Computed values

[GGA-PBE] monoclinic In3Ga2As5 (Cm), (010) facet, 8.5 Å film: IP = 4.92 eV
[HSE] mohite (dicopper tin trisulfide), (010) facet, 5.7 Å film: IP = 5.58 eV; vs expt.: Cu2SnS3 (Cc): ionisation energy 5.18 eV (powder, photoemission yield spectroscopy)
[HSE06@PBE] rocksalt zinc oxide (Fm-3m), (001) facet, 4.3 Å film: IP = 6.56 eV; vs expt.: ZnO (P63mc): ionisation energy 7.82 eV (photoemission threshold)
[r²SCAN] orthorhombic TiWO5 (Pmn2_1), (100) facet, 3.8 Å film: IP = 7.20 eV